First-principles data

Formula; Space group; Case; Functional; Remark; Result; observed
LuInOSe2; P4/nmm; on the lattice of LaInOSe2; PBEsol+U; -; calculated minimum direct band gap 0.645 eV; -
FrRb2TaO4; I-42m, no. 121; on the lattice of FrK2TaO4; HSE; -; calculated minimum direct band gap 5.020 eV; -
AgTlSe; Pnma; -; HSE; -; calculated minimum direct band gap 1.247 eV; -
ordered Mg0.5Cd0.5O; R3m, no. 160; +3.6% biaxial strain in the (0001) plane; B1WC; -; calculated minimum direct band gap 1.995 eV; -
Ag2InGaTe4; I-4, no. 82; -; HSE; -; calculated minimum direct band gap 1.098 eV; AgGa0.5In0.5Te2 (alloy, I-42d): band gap 1.14 eV (film, optical absorption)
ZnHfN2; I-42d; -; HSE; -; calculated minimum direct band gap 3.818 eV; -
Cd4SSe2Te; P3m1, no. 156; -; CAM-B3LYP; -; calculated minimum direct band gap 3.324 eV; -
SrAl2Te4; I422, no. 97; -0.75% biaxial strain in the (001) plane; r²SCAN; -; calculated minimum direct band gap 1.981 eV; -
YHBr2; P6_3/mmc, no. 194; -; CAM-B3LYP; -; calculated minimum direct band gap 7.618 eV; -
ordered GaAs0.2Sb0.8; Cm, no. 8; -; HSE; -; calculated minimum direct band gap 0.676 eV; GaAs0.2Sb0.8 (alloy, F-43m): band gap 0.68 eV (polycrystal, 300 K, optical)
YAgPb2S4; P2/m, no. 10; on the lattice of YAgSn2S4; RS-DDH; -; calculated minimum direct band gap 1.830 eV; -
PbS2; Pnnm; -; HISS; -; calculated minimum direct band gap 2.000 eV; -
Mg2Zn3S3Te2; R3m, no. 160; on the lattice of Cd2Zn3S3Te2; revPBE0; -; calculated minimum direct band gap 1.942 eV; -
BaPdO3; P6_3mc, no. 186; -1.2% uniaxial strain along [11-20]; B3PW91; -; calculated minimum direct band gap 3.766 eV; -
ordered Cd0.6Hg0.4Te; I-4m2, no. 119; -; DD-RSH-CAM; -; calculated minimum direct band gap 0.917 eV; -
Y2ZrO5; Cmc2_1, no. 36; on the lattice of Bi2ZrO5; HSE; -; calculated minimum direct band gap 4.794 eV; -
ordered Sn0.25Ge0.125Si0.625; R3m, no. 160; -; r²SCAN; -; calculated minimum direct band gap 0.414 eV; -
InGa2BAs4; Pm, no. 6; -; HISS; -; "calculated minimum direct band gap 0.762 eV; hole effective mass (harmonic mean over directions) 0.144 m0"; -
PbSb2O6; C2/m, no. 12; on the lattice of PbV2O6; HSE; -; calculated minimum direct band gap 2.556 eV; -
BiTeF; P3m1, no. 156; +1.6% uniaxial strain along [11-20], other dimensions held; HSE06+D3; doubtful: a control may not isolate what it is meant to, or may not be quite as described; calculated minimum direct band gap 1.761 eV; -
Ca2CO4; Pnma, no. 62; on the lattice of Ca2SiO4; HSE; -; calculated minimum direct band gap 5.066 eV; -
HAlO2; R3m; -; HLE17; -; calculated minimum direct band gap 7.355 eV; -
MgCdZn3S5; R3m, no. 160; -1% biaxial strain in the (0001) plane; r²SCAN; -; calculated minimum direct band gap 2.301 eV; -
Ba3SSe2; Immm, no. 71; -; Hartree-Fock; -; calculated minimum direct band gap 8.907 eV; -